Simulation summary

* gamma-CuI (space group F-43m), -2% biaxial strain in the (111) plane: RPBE+U mean electron effective mass 0.20 electron masses [observed: unstrained CuI (F-43m): electron mass 0.3 m_e (quoted handbook value)]
* AgHgAsS3 (space group Cc), -4.5% biaxial strain in (001), no Poisson relaxation: PBEsol mean electron effective mass 0.89 electron masses